We ran HSE06 hybrid DFT on ZrNbNO3 (space group P2_1) and found that its lattice constant a is 5.062 Å, its b is 5.090 Å and its cell parameter along the c axis is 5.284 Å.
We ran DFT (PBEsol) on Sr4MgZnSb4 (space group Cm) and found that its mean separation ⟨d⟩ between magnesium and its 4 closest neighbors is 2.886 Å and its mean separation ⟨d⟩ between zinc and its 4 closest neighbors is 2.819 Å.
We ran r2SCAN meta-GGA on SrCaInN (space group Cmcm) and found that its lattice constant a is 3.649 Å, its b is 21.55 Å, its cell parameter along the c axis is 4.966 Å, its mass per unit volume is 4.364 g cm⁻³, its average nearest-neighbor distance ⟨dNN⟩ is 2.567 Å and its minimum interatomic distance is 2.415 Å.
When Cd incorporated on the Hg sublattice (Cd_Hg) in Li2HgSnTe4 (space group I-42m) (1 in every 4 substituted) is calculated with MACE-MPA-0 (machine-learned potential), the ΔE_sub is -0.65 eV.
When BaPb3(0001) (space group R-3m) (d_slab = 14.2 Å) is calculated with DFT-LDA, the electronic DOS in a window of about ±0.2 eV centered on the Fermi energy is 0.544 states/eV per atom.
In experiments on In5P2As3 (alloy, F-43m), the band gap is 0.79 eV (film, 77 K, photoluminescence). We ran HSE06 hybrid DFT on Te incorporated on the P sublattice (Te_P) in In5P2As3 (space group C2) (1 in every 6 substituted) and found that its calculated max. energy gap near EF is 0.554 eV and its calculated ε(lowest unoccupied) − ε(highest occupied) is 0.000 eV.
We ran optB88-vdW on a neutral Cu-on-Sn antisite (next to 2 Au, 2 Cu and 8 Pd) in Pd6AuCu2Sn3 (space group Pmmm) (24-atom cell) and found that its electronic DOS in a window of about ±0.4 eV centered on the Fermi energy is 0.350 states/eV per atom.
When MgV2Cl6 (space group C2/m) is calculated with HSE06+D3(BJ) (remark: not the ground state), the magnetic moment per atom is 0.67 μB per atom.
When In4Ta4CO15 (space group P1) is calculated with DFT (PBEsol), the largest atomic spin magnetic moment is 1.086 μ_B.
When the (100) surface of CaAl2Se4 (space group I422) (3.7 Å film) is calculated with GW (G₀W₀@r²SCAN), the calculated band gap is 5.54 eV.
We ran HSE06 hybrid DFT on Si incorporated on the Al sublattice (Si_Al) in AlB2N3 (space group P6_3mc) (with 25% silicon) and found that its calculated max. energy gap near EF is 2.036 eV, its calculated ε(lowest unoccupied) − ε(highest occupied) is 1.007 eV, its total magnetization of the cell is 1 μ_B and its largest atomic spin magnetic moment is 0.140 μ_B.
We ran HSE06 hybrid DFT on YAl2In3Te6 (space group C2/m) and found that its calculated band gap is 0.00 eV.
When Rb2Pt3Se4 (space group Fmmm) is calculated with LAK (remark: doubtful: it includes the strain energy of another functional's geometry), the formation energy is -0.85 eV per atom.
We ran r2SCAN meta-GGA on SnGe7Se7Te (space group Pmm2) and found that its calculated ε(lowest unoccupied) − ε(highest occupied) is 0.123 eV.
When φ-AgIn2 (space group I4/mcm) is calculated with r2SCAN meta-GGA, the electronic DOS in a window of about ±0.2 eV centered on the Fermi energy is 0.388 states/eV per atom.
When a neutral Si vacancy (V_Si) (next to 8 Mo and 2 Ta) in TaMo4Si3 (space group C2/c) (cell size N_atoms = 32) is calculated with r2SCAN meta-GGA, the electronic DOS in a window of about ±0.4 eV centered on the Fermi energy is 0.592 states/eV per atom.
We ran r²SCAN+rVV10 on CrRh5(010) (space group Cmmm) (d_slab = 5.6 Å) and found that its electron work function is 4.93 eV.
We ran DFT (PBEsol) on F substituting for O (site 3 of 3) in MgY2HfO6 (space group P21/c) (1 in 24) (remark: doubtful) and found that its ΔE_sub is 2.02 eV.
We ran HISS on YSI (space group Pmmn) (remark: doubtful) and found that its reciprocal of the direction-averaged inverse hole effective mass is 0.548 mₑ.
When a neutral Ga vacancy (V_Ga) in CrGaB2O6 (space group R-3) (40-site supercell, all Δμ = 0 relative to the elemental phases) is calculated with LAK (remark: doubtful: it includes the strain energy of another functional's geometry), the energy of formation is 8.53 eV.
We ran DFT (PBEsol) on VCr2Mn3 (space group P4/mmm) and found that its electronic DOS in a window of about ±0.4 eV centered on the Fermi energy is 1.352 states/eV per atom.
When Mo2WMn6Si3 (space group C2/m) is calculated with HSE06 hybrid DFT, the calculated band gap is 0.00 eV.
When WCo2Al (space group P4/mmm) is calculated with EAM (force field), the cell volume per atom is 13.8 Å^3/atom.
When MnAu3(100) (space group I4/mmm) (d_slab = 6.0 Å) is calculated with HSE06 hybrid DFT, the calculated band gap is 0.00 eV.
We ran HSEsol on a neutral vanadium self-interstitial in W2TiVO8 (space group Pmm2) (cell size N_atoms = 24) and found that its total magnetization of the cell is 8.081 μ_B and its largest atomic spin magnetic moment is 2.364 μ_B.
When Hf3Zr3Zn2O2 (space group Cm) is calculated with DFT (PBEsol), the cell volume per atom is 16.2 Å^3/atom.
When PdNiGe (space group P31m) is calculated with r2SCAN meta-GGA, the electronic DOS in a window of about ±0.4 eV centered on the Fermi energy is 0.302 states/eV per atom.
When a 2D form of ScTl5S4 (space group C2/m) (1-layer) is calculated with r²SCAN+rVV10, the average nearest-neighbor distance ⟨dNN⟩ is 2.755 Å, the separation of the outermost nuclei along the surface normal is 6.368 Å, the lattice constant a is 3.877 Å and the b is 8.293 Å.
We ran r²SCAN+SOC on Mg incorporated on the Ga sublattice (Mg_Ga) (site 2 of 7) in Ga7AlN8 (space group P3m1) (with 14.3% magnesium) and found that its total magnetization of the cell is 0.900 μ_B, its largest atomic spin magnetic moment is 0.589 μ_B and its largest orbital moment magnitude on any atom is 0.001 μ_B.
When Cu10In5B5Se18Br2 (space group P1) (distant dopant pair) is calculated with r2SCAN meta-GGA, the pair interaction energy (negative = attractive) is -0.689 eV.
When Hf2Ga2Al (space group Fdd2) is calculated with r2SCAN meta-GGA, the formation energy is -0.57 eV per atom.
We ran r2SCAN meta-GGA on Te incorporated on the As sublattice (Te_As) in InB3P2As2 (space group Amm2) (1 in every 18 substituted) and found that its electronic DOS in a window of about ±0.4 eV centered on the Fermi energy is 0.116 states/eV per atom.